Calculated properties

Crystal & Space group & Case & Functional & Remark & Result & lab value \\
\hline
Mo5Ir4Ni & P4/mmm & - & DFT (r2SCAN) & - & cell parameter a 2.737 Å; cell parameter along the c axis 19.24 Å; crystallographic density Dx 15.06 g cm⁻³; mean nearest-neighbour distance 2.710 Å; minimum interatomic distance 2.648 Å & - \\
HfZrTaS6 & P312 & - & rVV10 & - & C33 48.70 GPa; C44 11.90 GPa; Hill-averaged Poisson ratio 0.235 & - \\
VZrTe4 & P2/m & - & MACE-MPA-0 (machine-learned potential) & doubtful: it includes the strain energy of another functional's geometry & heat of formation -0.6 eV atom⁻¹ & - \\
Al4NiPt2Ir & Fmm2 & - & PET-OMat-S (machine-learned potential) & - & V/N 14 Å³/atom & - \\
Ag3Zn3Al2 & C2/m & neutral Al-on-Ag antisite (14-fold site), 32-atom cell & hybrid DFT (HSE06) & - & DOS near EF (about ±0.4 eV) 0.203 states/eV per atom & - \\
Y3Ga2InN6 & Amm2 & - & hybrid DFT (HSE06) & - & theoretical VBM–CBM gap 0.2 eV & - \\
tetragonal AgCsCl2 & - & (100) surface plane, film thickness 12.4 Å & DFT (r2SCAN) & - & theoretical direct gap Eg,dir 3.189 eV & - \\
Ta2O5 & Cmmm & neutral P interstitial, 28-atom cell & hybrid DFT (HSE06) & - & theoretical widest band gap in the vicinity of the Fermi level 2.103 eV; theoretical energy of the lowest unoccupied state relative to the highest occupied state 0.000 eV & undoped Ta2O5 (Amm2): band gap 4.0 eV (powder, diffuse reflectance) \\
Li2KAsBr6 & R-3 & (10-10) surface plane, film thickness 7.7 Å & hybrid DFT (HSE06) & - & theoretical direct gap Eg,dir 2.300 eV & - \\
Al2GaP2Sb & Imm2 & - & hybrid DFT (HSE06) & - & theoretical widest band gap in the vicinity of the Fermi level 1.460 eV; theoretical energy of the lowest unoccupied state relative to the highest occupied state 1.460 eV & - \\
GaIn5P3Sb3 & Pmm2 & - & PET-MAD-S 1.6 (machine-learned potential) & - & transverse elastic wave velocity in the polycrystal 2.256 km/s; elastic Debye temperature θD 243.6 K & - \\
FrNa2AsS4 & I-42m & (100) surface, 10.8 Å film & r²SCAN+D3(BJ) & - & ionization potential 5.7 eV & - \\
lanthanum(III) tungstate & C2/c & substitutional bismuth on the tungsten site (4-fold site), substituted fraction x = 1/6 & hybrid DFT (HSE06) & - & theoretical widest band gap in the vicinity of the Fermi level 2.463 eV; theoretical energy of the lowest unoccupied state relative to the highest occupied state 0.028 eV; net spin magnetic moment per cell 1 μ_B; highest spin moment of any atom 0.259 μ_B & - \\
Al3CuNb2 & P63/mmc & substitutional palladium on the copper site, with 25% palladium & hybrid DFT (HSE06) & - & DOS near EF (about ±0.4 eV) 0.261 states/eV per atom & - \\
ordered Ga0.5Al0.5P & R-3m & (11-20) surface plane, film thickness 9.6 Å & hybrid DFT (HSE06) & - & ionization potential 5.6 eV & - \\
Ba2AuCu & R3m & - & OFR2 & doubtful: it includes the strain energy of another functional's geometry & heat of formation -0.4 eV atom⁻¹ & - \\